DFT results

Within r²SCAN, W$_3$Mo (space group Cmcm, No. 63) is found to have a compression modulus of 309 GPa. Within r²SCAN, Ni$_4$Zn$_3$Sn (space group C2/m, No. 12) is found to have a compression modulus of 159 GPa. half-Heusler YAuSn (space group F$\bar{4}$3m, No. 216) was studied in r²SCAN, where its compression modulus equals 89 GPa. ScTi$_2$N (space group Cmmm, No. 65) was studied in r²SCAN, where its compression modulus equals 126 GPa. HfTaCo3Ga (space group Cmc21) was studied in r²SCAN, where its compression modulus equals 167 GPa. CdZn$_2$As$_2$ (space group P4$_2$/nmc, No. 137) was studied in r²SCAN, where its compression modulus equals 62 GPa. Hf$_2$Ru$_5$Ga$_2$ (space group P3m1, No. 156) was studied in r²SCAN, where its compression modulus equals 220 GPa. Within r²SCAN, ErCo₃Si₂ (space group C2/m) is found to have a compression modulus of 145 GPa. Sn$_4$B$_2$O$_{11}$ (space group P2, No. 3) was studied in r²SCAN, where its compression modulus equals 171 GPa. Cs$_2$AuF (space group Pnma, No. 62) was studied in r2SCAN+rVV10, where its compression modulus equals 15 GPa. Within r²SCAN, LiMgHf$_2$B$_5$ (space group P$\bar{3}$m1, No. 164) is found to have a compression modulus of 93 GPa. CdAl$_2$GeAs$_4$ (space group I$\bar{4}$, No. 82) was studied in r2SCAN+rVV10, where its compression modulus equals 71 GPa. In the lab, CdSe (P63mc) shows a bulk modulus of 55 GPa. CdSe (space group P6$_3$/mmc, No. 194) was studied in r2SCAN+rVV10, where its compression modulus equals 57 GPa. Within r2SCAN+rVV10, Cs$_2$MgHg$_2$S$_4$ (space group Ibam, No. 72) is found to have a compression modulus of 28 GPa. Within r2SCAN+rVV10, YbAl$_2$Se$_4$ (space group Cccm, No. 66) is found to have a compression modulus of 42 GPa. Tm$_3$Bi$_{13}$O$_{24}$ (space group R3, No. 146) was studied in r²SCAN, where its compression modulus equals 56 GPa. Within r²SCAN, SrCa$_3$Lu$_8$O$_{16}$ (space group Pmc2$_1$, No. 26) is found to have a compression modulus of 129 GPa. Within r2SCAN+rVV10, NaLi5MgTe4 (space group Cmcm) is found to have a compression modulus of 26 GPa. Within r²SCAN, TbScPd (space group I4$_1$/amd, No. 141) is found to have a compression modulus of 82 GPa. Within r²SCAN, Ra$_2$Hf$_6$N$_9$ (space group P$\bar{1}$, No. 2) is found to have a compression modulus of 131 GPa. Bi$_4$Ti$_9$O$_{18}$ (space group P$\bar{1}$, No. 2) was studied in r²SCAN, where its compression modulus equals 45 GPa. MgCo$_2$O$_4$ (space group P4$_1$22, No. 91) was studied in r2SCAN+U, where its compression modulus equals 195 GPa. Within r²SCAN, In$_{30}$SnMoO$_{32}$ (space group P4mm, No. 99) is found to have a compression modulus of 94 GPa. Within r2SCAN+rVV10, SnGe$_6$ (space group R$\bar{3}$, No. 148) is found to have a compression modulus of 67 GPa. Re$_5$B$_6$ (space group Cmmm, No. 65) was studied in r²SCAN, where its compression modulus equals 367 GPa. Measurements on MgSO4 (Cmcm) find a bulk modulus of 64.11 GPa (neutron powder diffraction to 6.4 GPa at room temperature). Within r²SCAN, MgSO$_4$ (space group I4$_1$/amd, No. 141) is found to have a compression modulus of 100 GPa. Within GGA-PBEsol, Cr$_7$C$_5$ (space group Pnma, No. 62) is found to have a compression modulus of 341 GPa. Within r2SCAN+rVV10, MgCdHfTe4 (space group I-4) is found to have a compression modulus of 25 GPa. Re$_4$CN (space group P$\bar{6}$m2, No. 187) was studied in GGA-PBEsol, where its compression modulus equals 429 GPa. cubic ZrPt$_3$ was studied in r²SCAN, where its compression modulus equals 242 GPa. Cu2HfI6 (space group P-3) was studied in r2SCAN+rVV10, where its compression modulus equals 17 GPa. Ag$_5$Fe$_4$Ga$_3$Se$_{12}$ (space group P1, No. 1) was studied in r²SCAN, where its compression modulus equals 57 GPa.